Simulation summary

crystal & space group & case & lab value & theory & remark & result \\
\hline
In$_{3}$Al$_{3}$P$_{5}$As & #8 & - & - & DFT (r2SCAN) & without LO-TO splitting & highest Γ-point phonon frequency 436 cm⁻¹ \\
ordered Mg$_{0.25}$Hg$_{0.75}$O & #65 & - & - & DFT-PBEsol & without LO-TO splitting & highest Γ-point phonon frequency 408 cm⁻¹ \\
CaCoS2O8 & C2/m & - & - & B3LYP & - & mean atomic volume 12.9 Å³ per atom \\
NiCu$_{2}$Sn & #123 & - & NiCu2Sn (alloy, Fm-3m): formation enthalpy -56.39 kJ/mol (298 K, tin solution drop calorimetry) & DFT (r2SCAN) & - & ΔH$_{f}$ -0.01 eV/atom \\
Pt3Cd2Cu & P-3m1 & - & - & MACE-MPA-0 (machine-learned potential) & - & bulk modulus K 160 GPa \\
AcKSe$_{2}$ & #166 & under biaxial strain of -3% in the (0001) plane & - & DFT-PBEsol & - & static dielectric constant κ 11.6 \\
ordered PbS$_{0.2}$Se$_{0.6}$Te$_{0.2}$ & #107 & uniaxially strained by -1.5% along [001] & - & hybrid DFT (HSE06) & - & lowest q = 0 optical phonon frequency ν$_{opt}$ (minus sign if imaginary) -64.89 cm⁻¹ \\
PdPtB$_{2}$ & #119 & 4.5 GPa & - & PET-MAD-S 1.6 (machine-learned potential) & without LO-TO splitting & highest Γ-point phonon frequency 934 cm⁻¹ \\